First-principles data

Crystal & Symmetry & Method & Volume [Å³ per atom] & expt. \\
\hline
TlLaSe2 & R-3m & r²SCAN+rVV10 & 31.7 & - \\
cubic Na$_2$TiCl$_6$ & Fm-3m & r²SCAN+rVV10 & 23.9 & - \\
orthorhombic LaRh$_5$Si$_2$ & Immm & PBEsol & 15.7 & - \\
tetragonal AgGaS$_2$ & - & r²SCAN & 21.5 & volume 21.15 Å³/atom (diffraction) \\
Mg2VN3 & Cmc21 & r²SCAN & 12.0 & - \\
cubic K$_2$SnCl$_6$ & Fm-3m & r²SCAN+rVV10 & 26.8 & volume 27.64 Å³/atom (diffraction) \\
vacancy-ordered double perovskite Cs$_2$TiCl$_6$ & - & r²SCAN+rVV10 & 29.0 & volume 29.64 Å³/atom (diffraction) \\
rhombohedral TlLuTe$_2$ & R-3m & r²SCAN+rVV10 & 33.0 & - \\
vacancy-ordered double perovskite Cs$_2$HfBr$_6$ & - & r²SCAN+rVV10 & 34.6 & - \\